First-principles data

| Compound | Space group | Case | Theory | Remark | Result | expt. |
|---|---|---|---|---|---|---|
| HgLuSI | Pmmn | - | HSE06 hybrid DFT | - | calculated least direct gap 1.89 eV | - |
| HgZn3Te4 | I-42m | temperature: 300, bands: hse06, carriers: electrons, doping: 19 | perturbation theory (r2SCAN) | - | electronic permittivity, as AMSET was given it 8.9 | - |
| TiNd2O2Se3 | Cmcm | - | r2SCAN, of the electrons alone, at long wavelengths | - | refractive index 3.009; birefringence 0.660 | - |
| Mg6SbPN2 | Imm2 | - | HSE06 hybrid DFT | - | calculated band gap 2.00 eV | - |
| Ga2Se3 | C2/m | - | r2SCAN+D4 | - | volume 26.0 Å³/atom | Ga2Se3 (Cc): volume 24.56 Å³/atom (diffraction) |
| Cu4Na3Se4 | P2/m | - | r2SCAN+rVV10, from the Fermi surface | - | mean plasma frequency 2.27 eV | - |
| TaBiBa2O6 | R-3 | gap: HSE06, wavelength: 589, thickness: 500 | PBE with spin-orbit coupling, by independent particles and with the shift to HSE06's gap, at long wavelengths | - | long-wave refractive index by independent particles with spin-orbit coupling 2.31; long-wave birefringence by independent particles with spin-orbit coupling 0.022 | - |
| WTa4Hf | P4/mmm | - | r2SCAN+rVV10 | - | density 16.63 g/cm³; energy above competing phases 94 meV/atom; cohesive energy 8.02 eV/atom; states at Fermi level 1.27 per eV per atom | - |
| LaCdAsO | P4/nmm | - | r2SCAN meta-GGA | - | calculated Kane energy of the transition across the least direct gap 4.59 eV; calculated height of the onset of absorption above the band gap 0.07 eV | - |
| BiSbO3 | Cc | - | r2SCAN+rVV10 | - | energy of formation -1.40 eV/atom | - |
| AgCd2InS4 | Pmn21 | - | r2SCAN meta-GGA | - | electronic permittivity 5.86; lowest optical vibration 34 cm⁻¹; highest vibration at Γ, with the longitudinal shift 334 cm⁻¹; largest principal refractive index 2.43; mean Born charge of In 2.80 e | - |
| CuSr2LiH6 | Fm-3m | - | r2SCAN+rVV10 | - | energy of formation -0.51 eV/atom | - |
| KCuO | Pnma | - | a calculation of effective masses (r2SCAN on HSE06's structure, without spin-orbit coupling) | or more | hole mass in the heaviest direction 50 mₑ | - |
| NbAlBa2O6 | Fm-3m | temperature: 600, doping: 21 | scattering in proportion to the density of states in r2SCAN with spin-orbit coupling | - | Seebeck coefficient with 10²¹ electrons per cm³ at 600 K, with scattering in proportion to the density of states -168 μV/K; Seebeck coefficient with 10²¹ holes per cm³ at 600 K, with scattering in proportion to the density of states 203 μV/K | - |
| beta-AuSe | - | - | r2SCAN meta-GGA | - | spin polarisation of the current, negative for the minority spin 0.0 %; lowest plasma frequency of any direction 0.76 eV; highest plasma frequency in r2SCAN 1.65 eV; resistivity times mean free path 120.0 10⁻¹⁶ Ω m²; resistivity times mean free path, along the best axis 88.2 10⁻¹⁶ Ω m²; resistivity times mean free path, along the worst axis 283.1 10⁻¹⁶ Ω m² | - |
| PbAgF3 | R3c | - | r2SCAN meta-GGA | - | electronic permittivity 3.62; lowest optical vibration at Γ 69 cm⁻¹; highest vibration at Γ, with the longitudinal shift 347 cm⁻¹; mean frequency of the polar vibrations 150 cm⁻¹ | - |
| Tl2S | P63/mmc | - | HSE06+D3 | - | calculated band gap 0.00 eV | Tl2S (R-3): band gap 1.0 eV (approximate) |
| Rh2Nb3Li21Te4 | P4/nmm | - | r2SCAN meta-GGA | - | net moment 0.00 μB/atom | - |
| Sn4O9P2 | P21 | - | r2SCAN+rVV10 | - | density 4.88 g/cm³; energy above competing phases 31 meV/atom; cohesive energy 5.03 eV/atom | - |
| OsRuGe3 | Pbcn | gap: HSE06, wavelength: 589, thickness: 500 | r2SCAN+rVV10 with independent particles and HSE06's gap, at long wavelengths | - | long-wave refractive index by independent particles 4.43; long-wave birefringence by independent particles 0.209 | - |
| BaAg2O4 | I41/a | - | HSE06 hybrid DFT | - | calculated least direct gap 2.57 eV; density 6.58 g/cm³ | - |
| ScAgS2 | R3m | - | r2SCAN+rVV10 | without LO-TO splitting | top optical phonon 374 cm-1 | - |
| Ti2PbBaO6 | R3m | - | evGW0 | - | calculated band gap 4.54 eV | - |
| Tl5K6Rb4Cl15 | C2/m | - | r2SCAN+rVV10 | - | density 4.30 g/cm³; energy above competing phases 17 meV/atom; cohesive energy 3.26 eV/atom | - |
| Nb6GeSb(211) surface | Pm-3 | - | r2SCAN meta-GGA | - | surface energy 1.98 J/m2 | - |
| AlGa3Pt2 | Pn-3m | - | r2SCAN+rVV10 | - | density 10.10 g/cm³; energy above competing phases 15 meV/atom; cohesive energy 4.87 eV/atom; states at Fermi level 0.37 per eV per atom | - |
| Ac2SnTe4Se3 | Cmcm | - | r2SCAN+rVV10 | - | volume 30.7 Å³/atom | - |
| Zr4Hf4N | P-3m1 | - | PET-OMAD, Reuss's bound at 300 K (on a structure that the potential relaxed and DFT didn't) | - | Reuss bulk modulus at 300 K by a learned potential 103 GPa | - |
| cubic WNa2O4 | - | - | r2SCAN meta-GGA | - | volume 13.4 Å³/atom | volume 13.59 Å³/atom (298 K, diffraction) |
| VLiK2O4 | P21/m | - | r2SCAN meta-GGA | - | density 2.84 g/cm³; cohesive energy 4.86 eV/atom | - |
| AlScC | Cmcm | - | r2SCAN meta-GGA | - | phonon-limited resistivity at 300 K 20.0 μΩ cm | - |
| Cd4CsAsS3 | P3m1 | - | HSE06 hybrid DFT | - | calculated band gap 0.16 eV | - |